## Sn2S2SeTe in P3m1, -2% biaxial strain in the (0001) plane
r2SCAN+rVV10 results
electronic density of states near the Fermi level (within about 0.2 eV): 0.224 states/eV per atom

## Al5P4As in I-4, +1.2% uniaxial strain along [001]
HSE06@PBE results
computed minimum direct energy gap: 2.605 eV

## orthorhombic LiInPb2O6 in Pmm2
r²SCAN results
remark: doubtful: the gap is so narrow that the bands may be crossed or inverted
computed minimum direct energy gap: 0.180 eV

## Sn2SSe3 in P-6m2, on the lattice of W2SSe3
PBE results
remark: doubtful
electronic density of states near the Fermi level (within about 0.4 eV): 0.590 states/eV per atom

## cubic K2InCoF6 in Fm-3m
PW91 results
electronic density of states near the Fermi level (within about 0.2 eV): 0.898 states/eV per atom
spin polarization near the Fermi level: -93.21 %
maximum site-projected spin moment: 2.370 μ_B

## trigonal Au2CuClBr2 in P3m1
PBE+D3(BJ) results
computed band-gap energy: 0.0 eV

## Pb2SiGeO8 in Pm
PBE results
E_f: -1.3 eV per atom

## B1 zirconium nitride
PBE results
cell volume per atom: 12 Å^3/atom
lab value: volume 11.99 Å³/atom (diffraction)

## trigonal LiBaFeF6 in P-31c
PBE+U results
maximum site-projected spin moment: 4.420 μ_B

## orthorhombic W3Ag in Cmmm, 4.5 GPa
PET-OMat-S (machine-learned potential) results
cell volume per atom: 16 Å^3/atom

## tetragonal Cs2AuBiI6 in P4/mmm
r²SCAN results
cell volume per atom: 45 Å^3/atom

## monoclinic Nb2TiVSe8 in C2/m
PBEsol results
E_f: -0.8 eV per atom

## AgP2VSe6 in C2
r2SCAN+rVV10 results
magnetization M: 0.2 μB per atom
lab value: saturation moment per atom 0.15 μB (isothermal magnetization)

## rhombohedral Sr2BN2Cl in R-3m, constrained to the Sr2BN2Br lattice
PBEsol results
average nearest-neighbor distance ⟨dNN⟩: 2.050 angstrom
mean distance between the chlorine site and the 6 closest atoms: 3.219 angstrom

## rhombohedral ordered LiTa0.5Nb0.5O3 in R-3, (0001) in-plane biaxial strain of +2%
HSE06@PBE results
computed minimum direct energy gap: 4.740 eV

## cubic ordered KTa0.5Nb0.5O3 in Fm-3m, 2.5 GPa
LDA results
a: 7.889 angstrom
density ρ: 6.062 g/cm3
average nearest-neighbor distance ⟨dNN⟩: 2.134 angstrom
minimum first-shell distance around Nb: 1.970 angstrom
largest Nb–ligand distance in the first coordination shell: 1.970 angstrom
volume strain εV: -1.148 %

## PbSb2O6-type CaSb2O6 in P-31m, +2.25% uniaxial strain along [1-100], other dimensions held
HSE06@PBE results
computed minimum direct energy gap: 4.631 eV

## triclinic YNiFeO4 in P-1
PBE+U results
a: 3.487 angstrom
b-axis length: 6.122 angstrom
c-axis length: 8.572 angstrom

## C15 CaPd2 in Fd-3m, at 6 GPa
PBE results
cell volume per atom: 18 Å^3/atom

## trigonal ordered Sn0.25Si0.25Ge0.5 in P3m1, (0001) in-plane biaxial strain of +0.75%
PBEsol results
cell volume per atom: 25 Å^3/atom

## 2H-silicon carbide in P63mc, B4-type starting model
PET-OMat-S (machine-learned potential) results
structural energy difference relative to the P63mc form: 5.96 meV per atom

## monoclinic ordered Mg0.5Zn0.5O in C2/m, under uniaxial strain of -2.4% in the [100] direction
PBE+D3 results
remark: doubtful
hole conductivity effective mass (directional harmonic mean): 0.931 m0

## Ba2FeNbO6 in P4/mmm, -3% biaxial strain in the (110) plane
PBEsol results
remark: not the ground state
a: 3.972 angstrom
c-axis length: 8.013 angstrom
density ρ: 6.829 g/cm3
average nearest-neighbor distance ⟨dNN⟩: 2.120 angstrom
minimum first-shell distance around O: 1.949 angstrom
largest O–ligand distance in the first coordination shell: 2.058 angstrom

## CsMgBiH6 in P3m1
GW (G₀W₀@PBE) results
computed minimum direct energy gap: 4.975 eV

## Ga5P2As2Sb in Cm
HSE06@PBE results
computed minimum direct energy gap: 1.291 eV

## hexagonal Ta3C2Si in P63/mmc, (0001) in-plane biaxial strain of -0.5%
PET-OMat-S (machine-learned potential) results
cell volume per atom: 13 Å^3/atom

## tetragonal NiIn2O4 in I4/mmm
HSE06 results
maximum site-projected spin moment: 1.586 μ_B

## HfSiO4 in P-6m2, -1.5% biaxial strain in the (0001) plane
PBEsol results
a: 5.724 angstrom
c-axis length: 9.586 angstrom
density ρ: 3.304 g/cm3
average nearest-neighbor distance ⟨dNN⟩: 1.693 angstrom
minimum first-shell distance around Hf: 1.912 angstrom
largest Hf–ligand distance in the first coordination shell: 1.937 angstrom
lab value: unstrained HfSiO4 (tetragonal, I41/amd): density 7 g/cm³ (298 K)

## monoclinic ordered Rb3Ga0.5Al0.5O3 in Cm, (001) in-plane biaxial strain of -3.6%
MACE-MPA-0 (machine-learned potential) results
cell volume per atom: 20 Å^3/atom

## hexagonal Ni2Sn in P63/mmc
LDA results
second-order elastic constant C33: 331.6 GPa
second-order elastic constant C44: 32.72 GPa
Poisson's ratio (Hill): 0.393
polycrystalline longitudinal sound velocity: 4.950 km s⁻¹
transverse elastic wave velocity in the polycrystal: 2.075 km s⁻¹
elastic-constant Debye temperature TD: 297.0 K

## Nb2TiWO8 in Cm
PBEsol results
electronic density of states near the Fermi level (within about 0.4 eV): 0.318 states/eV per atom

## luzonite-type In0.75Ga0.25As in P-43m
LDA results
Hill shear modulus: 30.12 GPa
Young's modulus (Voigt–Reuss–Hill average): 77.80 GPa
second-order elastic constant C11: 89.14 GPa
second-order elastic constant C12: 48.83 GPa
second-order elastic constant C44: 39.42 GPa
Poisson's ratio (Hill): 0.292